Simulation summary

Formula  Space group  System  Functional  Result  observed
tetragonal TaGeSi  P4/mmm, No. 123  -  DFT-PBEsol  density ρ 10.27 g/cm³; mean nearest-neighbour (NN) spacing 2.708 Å; a 3.312 Å; c-axis lattice parameter 8.307 Å; ⟨d_NN⟩ (Ta site, 10-fold coordination) 2.729 Å  -
cubic BaIrO3  Pm-3m, No. 221  -  DFT-PBE  density ρ 9.224 g/cm³; mean nearest-neighbour (NN) spacing 2.210 Å; a 4.081 Å; ⟨d_NN⟩ (Ir site, 6-fold coordination) 2.040 Å  a = 4.101 Å (diffraction); BaIrO3 (9R, C2/m): density 8.84 g/cm³ (crystallographic density)
SbBN2  P-3m1  -  rev-vdW-DF2  density ρ 4.747 g/cm³; mean nearest-neighbour (NN) spacing 1.843 Å; a 2.861 Å; c-axis lattice parameter 15.84 Å; ⟨d_NN⟩ (Sb site, 3-fold coordination) 2.035 Å  -
PtInAl  F-43m  +1.2% biaxial strain in the (001) plane  DFT-PBEsol  density ρ 9.504 g/cm³; mean nearest-neighbour (NN) spacing 2.674 Å; min. Pt–1NN distance 2.674 Å; maximum first-shell bond length around platinum 2.674 Å; lattice strain perpendicular to the (001) planes -1.477 %  -
orthorhombic ordered Ta0.5Nb0.5N  Imm2, No. 44  -  DFT-PBE  density ρ 11.45 g/cm³; mean nearest-neighbour (NN) spacing 2.226 Å; a 2.913 Å; length of lattice vector b 2.915 Å; c-axis lattice parameter 10.31 Å; ⟨d_NN⟩ (N site, 6-fold coordination) 2.239 Å  -
tetragonal LuYTi2O6  P4/mmm, No. 123  -  DFT-PBE  density ρ 6.492 g/cm³; mean nearest-neighbour (NN) spacing 2.094 Å; a 3.877 Å; c-axis lattice parameter 7.754 Å; ⟨d_NN⟩ (Ti site, 6-fold coordination) 1.939 Å  -
face-centered cubic Co  -  +1% biaxial strain in the (110) plane  DFT-PBE  density ρ 8.898 g/cm³; mean nearest-neighbour (NN) spacing 2.469 Å; min. Co–1NN distance 2.469 Å; maximum first-shell bond length around cobalt 2.510 Å; lattice strain perpendicular to the (110) planes -0.629 %  unstrained Co (β, fcc (A1), Fm-3m): density 8.7 g/cm³ (291 K)
hexagonal CoSi  P6_3/mmc, No. 194  started as NiAs type  DFT-PBEsol  density ρ 5.953 g/cm³; mean nearest-neighbour (NN) spacing 2.303 Å; a 3.355 Å; c-axis lattice parameter 4.979 Å; minimum nearest-neighbour distance for Co 2.303 Å  CoSi (cubic, P213): density 6.65 g/cm³
monoclinic Hf2ZrMoO8  P2, No. 3  -  DFT-PBE  density ρ 6.644 g/cm³; mean nearest-neighbour (NN) spacing 2.052 Å; a 5.678 Å; length of lattice vector b 5.680 Å; c-axis lattice parameter 5.930 Å; conventional unit-cell parameter β 118.5 °  -
tetragonal La2NiGaSb4  P-4m2, No. 115  -  DFT-PBE  density ρ 7.250 g/cm³; mean nearest-neighbour (NN) spacing 2.982 Å; a 4.454 Å; c-axis lattice parameter 10.31 Å; ⟨d_NN⟩ (Ga site, 4-fold coordination) 2.734 Å  -
Sn4SSe3  P4/mmm  -  DFT (r2SCAN)  density ρ 5.831 g/cm³; mean nearest-neighbour (NN) spacing 2.952 Å; a 4.210 Å; c-axis lattice parameter 11.95 Å; ⟨d_NN⟩ (Sn site, 6-fold coordination) 2.981 Å  -
tetragonal Sn2CuO3  P4/nmm, No. 129  -  rev-vdW-DF2  density ρ 5.741 g/cm³; mean nearest-neighbour (NN) spacing 2.151 Å; a 3.837 Å; c-axis lattice parameter 13.71 Å; ⟨d_NN⟩ (Cu site, 4-fold coordination) 1.965 Å  -